When Li2Cd2O3 (C2/m) is calculated with r2SCAN, the mean atomic volume is 11.8 Å³ per atom.
When Mg2Ga5 (I4/mmm) is calculated with r2SCAN, the mean atomic volume is 18.5 Å³ per atom.
When In2Ta3Se6 (P-6m2) is calculated with r²SCAN+rVV10, the mean atomic volume is 22.5 Å³ per atom.
When SnMoO4 (I41md) is calculated with r2SCAN, the mean atomic volume is 11.8 Å³ per atom.
When KZr5Te10 (P-1) is calculated with LDA, the mean atomic volume is 35.0 Å³ per atom.
We ran r2SCAN on ErFeRu (Imma) and found that its mean atomic volume is 16.8 Å³ per atom.
When CsSb (P212121) is calculated with r²SCAN+rVV10, the mean atomic volume is 46.3 Å³ per atom. As measured, it has a volume of 46.16 Å³/atom (diffraction).
We ran r2SCAN on CuNiSbS3 (P212121) and found that its mean atomic volume is 18.7 Å³ per atom.
When Ti8W56Zn (R3m) (NM calculation) is calculated with r2SCAN, the mean atomic volume is 15.9 Å³ per atom.
When BiCd2O2(AsO4) (Cmc21) is calculated with r²SCAN+rVV10, the mean atomic volume is 13.8 Å³ per atom.
When TlGa15Mo8O48 (Fmm2) is calculated with r2SCAN, the mean atomic volume is 10.5 Å³ per atom.
When AgCdAlTe3 (C2221) is calculated with r²SCAN+rVV10, the mean atomic volume is 31.6 Å³ per atom.